First-principles data

According to PET-OMAD-S+D3(BJ) (machine-learned potential), a neutral vacancy on the Se sublattice in a sheet of SnHf2Se6 (vs. pure elements, 36 atoms/cell) has a formation energy of 1.44 eV.

At the MS2 level, Ge2As2Te5 (space group P-3m1, trigonal) shows a calculated widest DOS gap near the Fermi level EF of 0.315 eV and a calculated occupied-unoccupied gap of 0.315 eV.

According to hybrid DFT (HSE06), neutral C at an interstitial site in SnZn2Rh4Si (space group P4/mmm, tetragonal) (vs. pure elements, 32 atoms/cell) (remark: doubtful: it includes the strain energy of another functional's geometry) has a formation energy of 2.30 eV.

According to r²SCAN+rVV10, a neutral vacancy on the Se sublattice (site 6 of 6) in ZrHf3S2Se6 (space group P3m1, trigonal) (supercell of 36 atoms) has a calculated widest DOS gap near the Fermi level EF of 0.521 eV and a calculated occupied-unoccupied gap of 0.000 eV.

According to DFT (PBEsol), Sn-site Ga in dolomite-type BaB2SnO6 (1/4 substitution) has a cell spin magnetic moment of 0.998 μB and a maximum site-projected spin moment of 0.076 μB.

According to DFT (r2SCAN), a (100)-oriented surface of Ni2PtFe (space group I-4m2, tetragonal) (slab thickness = 5.4 Å) has a specific surface energy of 2.44 J/m^2.

At the DFT (LDA) level, Ti2V3Cu (space group R-3m) shows a calculated band gap Eg of 0.00 eV.

At the DFT (r2SCAN) level, a neutral vacancy on the Cu sublattice (7-fold site) in Al2Cu9Sc (space group C2/m, monoclinic) (vs. pure elements, 36 atoms/cell) (remark: doubtful: a label or description may not fit the structure that was computed) shows a formation energy of 0.40 eV.

According to DFT (r2SCAN), a (010)-oriented surface of Bi3AsS3 (space group P2_1/m, monoclinic) (slab thickness = 10.3 Å) has a specific surface energy of 0.48 J/m^2.

According to optB88-vdW, a (110)-oriented surface of MnInI3 (space group C2/m, monoclinic) (slab thickness = 8.5 Å) (remark: not the ground state; doubtful: it includes the strain energy of another functional's geometry) has a specific surface energy of 0.22 J/m^2.

At the hybrid DFT (HSE06) level, a (100)-oriented surface of CuPdPtHf (space group I-4m2, tetragonal) (slab thickness = 5.9 Å) shows a mean density of states in a window of roughly ±0.2 eV centred on EF of 0.625 states/eV per atom.

According to DFT (r2SCAN), a (11-20)-oriented surface of Al2Pt2LaMg (space group P-3m1, trigonal) (slab thickness = 8.8 Å) has a work function Φ of 4.01 eV.

At the PET-OMAD-S (machine-learned potential) level, Si-site Ga (5-fold site) in Cu4AuLa2Si3 (space group C222, orthorhombic) (1/9 substitution) shows a ΔE_sub of 0.49 eV.

According to hybrid DFT (HSE06), Sn2FeZr6 (space group P-62m, hexagonal) has an atomic volume of 21.3 Å³/atom.

At the PET-OMAD-S (machine-learned potential) level, a (010)-oriented surface of Mo3Ti2Si4 (space group P2_1/c, monoclinic) (slab thickness = 13.2 Å) shows a specific surface energy of 2.42 J/m^2.

At the hybrid DFT (HSE06) level, BaLaAlS4 (space group P21/m) shows a calculated widest DOS gap near the Fermi level EF of 2.674 eV and a calculated occupied-unoccupied gap of 2.674 eV.

According to r²SCAN+rVV10, a (001)-oriented surface of NiNbAs (space group Pnma, orthorhombic) (slab thickness = 7.2 Å) has a calculated band gap Eg of 0.00 eV.

According to DFT (PBEsol), As-site Sb in Cu3AsS4 (space group P-43m, cubic) (1/4 substitution) has a ΔE_sub of -0.20 eV.

According to hybrid DFT (HSE06), L12 Pt3Fe has a magnetic moment per atom of 1.33 μ_B/atom. When Fe0.25Pt0.75 (alloy, Fm-3m) is measured, the saturation moment per atom is 0.94 μB (4.2 K, magnetization).

At the DFT (r2SCAN) level, Y-site Ti in gamma-Y2Si2O7 (space group P2_1/c, monoclinic) (1/8 substitution) shows a cell spin magnetic moment of 1 μB and a maximum site-projected spin moment of 0.792 μB.

At the HSEsol level, a (101)-oriented surface of ZnSe (space group P4_2/mnm, tetragonal) (slab thickness = 10.4 Å) shows an electron affinity of 3.53 eV. Experiment gives ZnSe (F-43m) an electron affinity of 4.09 eV (approximate value).

At the DFT (r2SCAN) level, a (001) film of Ni3Pt4Ta2 (~8 Å thick, indexed on the ordered crystal's axes) shows a work function Φ of 4.87 eV.

At the r²SCAN+rVV10 level, the (100) surface of Mn2ZrGe2 (space group I4/mmm) (5.6 Å film) shows a magnetic moment per atom of 1.46 μ_B/atom.

At the hybrid DFT (HSE06) level, a neutral native Sb interstitial in Cs2SbSnH (space group P-1, triclinic) (vs. pure elements, 30 atoms/cell) (remark: doubtful: it includes the strain energy of another functional's geometry) shows a formation energy of 0.85 eV.